First-principles data

BGeMn (space group P2_1/m), cell parameters taken from MnBSi by DFT-LDA -> average DOS within approximately ±0.2 eV of the Fermi level 0.205 states/eV per atom
lead beryllium tin telluride (Pb2BeSnTe4) (space group P2/m) by DFT (PBEsol) -> heat of formation -0.15 eV/atom
C16H10ZnN4O2 (space group P-1), at 3 GPa by vdW-DF3-opt2 (remark: doubtful) -> electron band mass 5.51 mₑ
CaLa2O6Si (space group R-3) by DFT (PBEsol) -> stiffness matrix element C13 101.7 GPa, stiffness matrix element C33 264.5 GPa, stiffness matrix element C44 49.43 GPa, ν (Hill average) 0.338, longitudinal wave velocity of the polycrystalline aggregate 6.178 km/s, polycrystalline transverse sound velocity 3.055 km/s
thallium rhodium fluoride (Tl2RhF6) (space group Fm-3m), uniaxially strained by -3% along [110] by rev-vdW-DF2 -> average DOS within approximately ±0.2 eV of the Fermi level 0.735 states/eV per atom, spin polarization ratio near the Fermi energy -86.37 %, largest on-site spin moment 0.605 μ_B
CGeLaZn2 (space group Cmcm) by DFT (PBEsol) -> heat of formation -0.10 eV/atom
SrLaAgZn intermetallic (space group Cm) by r2SCAN meta-GGA -> heat of formation -0.24 eV/atom
Co4GeIr4Si3 (space group Pm) by N12 -> magnetization M 0.19 μB per atom
luzonite (AsCu3S4) by HSE06 hybrid DFT -> computed E_gap 0.79 eV [experimental value: band gap = 1.2 eV]
barium copper cadmium telluride (Ba2Cu2Cd2Te5) (space group P1) by SevenNet-l3i5 (machine-learned potential) -> energy relative to the ordered C2/m structure 28.19 meV/atom
InAl3P4 (space group P-4m2) by MACE-MPA-0 (machine-learned potential) -> heat of formation -0.52 eV/atom
Ag4B4SSe6Te (space group P1) by r2SCAN meta-GGA -> computed E_gap 1.82 eV